3C-gallium monophosphide, under +4.5% shear between [110] and [001] by r²SCAN -> E$_{strained}$ − E$_{unstrained}$ 9.175 meV per atom, shear stress σ$_s$ 3.189 GPa
CuFe$_2$Ni (R-3m) by SevenNet-0 (machine-learned potential) -> lowest q = 0 optical phonon frequency ν$_{opt}$ (minus sign if imaginary) 65.48 cm^-1
rocksalt caesium fluoride by GW (G0W0 from LDA) -> calculated E$_g$^dir 8.564 eV
KLaO$_6$Ru$_2$ (I-42m) by GGA-PBEsol -> net magnetization 0.3 Bohr magnetons per atom
PbSSeSn (Pmm2) by GGA-PBE -> Hill-averaged shear modulus G$_H$ 19.97 GPa, VRH Young's modulus 51.48 GPa, Poisson's ratio (Hill) 0.289, polycrystalline P-wave velocity 3.254 km/s, aggregate shear-wave velocity V$_S$ 1.774 km/s, Debye temperature derived from elastic moduli 192.7 K
MnAl6 (Cmcm), +0.75% biaxial strain in the (001) plane by GGA-PBE -> calculated band gap E$_g$ 0.0 eV; vs expt.: unstrained MnAl6 (Cmcm): band gap = 0 eV (metallic, no gap)
corundum divanadium trioxide, +2.4% [0001] uniaxial strain, lateral dimensions fixed by GGA-PBEsol -> net magnetization 0.4 Bohr magnetons per atom
lutetium orthotantalate (LuTaO$_4$) (P-4m2) by GGA-PBE (remark: without LO-TO splitting) -> maximum zone-center phonon frequency (no LO-TO splitting) 638 cm^-1
chalcopyrite magnesium silicon diphosphide, +3% equibiaxial strain in (001) by LDA -> directionally averaged hole effective mass (harmonic mean) 0.317 m₀
F$_2$FeNbO$_2$ (Imma) by PBE+U -> net magnetization 0.6 Bohr magnetons per atom
HfS$_3$Se$_3$Sn$_2$ (P3m1) by rev-vdW-DF2 -> crystal density 5.729 g/cm3, average nearest-neighbor distance ⟨d$_{NN}$⟩ 2.641 Å, lattice parameter along the a axis 3.733 Å, c-axis length 17.99 Å, average of the 6 shortest interatomic distances from the Hf site 2.674 Å
ordered Sn$_{0.1}$Si$_{0.4}$Ge$_{0.5}$ (I-4m2), (001)-plane biaxial strain: -3.6%, cell clamped out of plane by HSE (remark: doubtful: the step to a band edge, which was taken from another method's bands, may not hold here) -> calculated band gap E$_g$ 0.7 eV
As$_2$In$_3$P (P3m1) by GGA-PBEsol -> B$_0$ 59 GPa
Fe9PtNi2 (P4/mmm) by GGA-PBE (remark: doubtful: it includes the strain energy of another functional's geometry) -> ΔE$_f$ 0.0 eV/atom
Pb4S2TeSe (Pm) by HSE -> calculated E$_g$^dir 0.803 eV
tetragonal copper tetraiodomercurate, +2.4% equibiaxial strain in (100) by r2SCAN+D3(BJ) -> calculated E$_g$^dir 0.857 eV; vs expt.: Cu2HgI4 (I-42m): band gap = 1.96 eV (film, optical measurement)
Ge3Si (P3m1), +2.4% biaxial strain in the (0001) plane by r²SCAN -> mean in-plane stress (negative in compression) 4.266 GPa
cubic perovskite strontium titanium trioxide, uniaxial strain ε = +1% along [001] by r²SCAN (remark: without LO-TO splitting) -> maximum zone-center phonon frequency (no LO-TO splitting) 540 cm^-1; vs expt.: unstrained SrTiO3 (cubic perovskite, Pm-3m): highest zone-centre phonon = 546 cm⁻¹ (earlier experimental reports)
As$_2$TaW (Pmm2) by r²SCAN -> volume per atom 17 Å^3/atom
BaO$_6$PbSn$_2$ (P4/mmm), P4/mmm chemical order, 33% hetero-pairs by PET-OMat-S (machine-learned potential) -> total energy with respect to the Fm-3m-ordered phase 1.303 meV per atom
GePt$_3$RuSi$_3$ (Pm) by PW91 (remark: doubtful: it includes the strain energy of another functional's geometry) -> ΔE$_f$ -0.6 eV/atom
AlLa$_2$O$_6$Sc (I4/m), uniaxial strain ε = +1% along [100] by MACE-MPA-0+D3(BJ) (machine-learned potential) -> volume per atom 12 Å^3/atom
NbSi$_4$Ti (Amm2) by GGA-PBE -> DOS within ~0.2 eV of E$_F$ 0.417 states/eV per atom
GaInNSb (R3m), +1.6% equibiaxial strain in (0001) by GGA-PBE -> calculated band gap E$_g$ 0.0 eV
hcp metallic silver (P6$_3$/mmc) by revPBE -> volume per atom 18 Å^3/atom; vs expt.: volume = 17.81 Å³/atom (diffraction)
bcc wolfram, -1% equibiaxial strain in (001) by GFN1-xTB (tight binding) -> volume per atom 17 Å^3/atom; vs expt.: unstrained W (Im-3m): volume = 15.85 Å³/atom (diffraction)
ordered Cd$_{0.5}$Hg$_{0.5}$Te (P3m1), +1.5% equibiaxial strain in (0001) by PET-MAD-S 1.6+D3(BJ) (machine-learned potential) -> E$_{strained}$ − E$_{unstrained}$ 3.562 meV per atom, mean in-plane stress (negative in compression) 1.078 GPa
ditantalum pentoxide (Ta$_2$O$_5$) (Pmm2), +1% equibiaxial strain in (100) by GGA-PBE -> calculated band gap E$_g$ 2.0 eV; vs expt.: Ta2O5 (phase not stated): band gap = 4.0 eV (n-type)
HfSi5N8 (R-3m) by SevenNet-l3i5+D3(BJ) (machine-learned potential) -> elastic modulus C$_{44}$ 171.2 GPa, Poisson's ratio (Hill) 0.250, polycrystalline P-wave velocity 9.803 km/s, aggregate shear-wave velocity V$_S$ 5.657 km/s, Debye temperature derived from elastic moduli 896.5 K
hexagonal lanthanum sesquioxide (P-3m1), -4.5% equibiaxial strain in (11-20) by GGA-PBEsol -> E$_{strained}$ − E$_{unstrained}$ 33.72 meV per atom, mean in-plane stress (negative in compression) -7.669 GPa
N$_2$NaNb (R-3m), +3% equibiaxial strain in (0001) by SCAN -> volume per atom 13 Å^3/atom
CdF$_8$Sr$_3$ (C2/m) by PBE+D3 -> volume per atom 16 Å^3/atom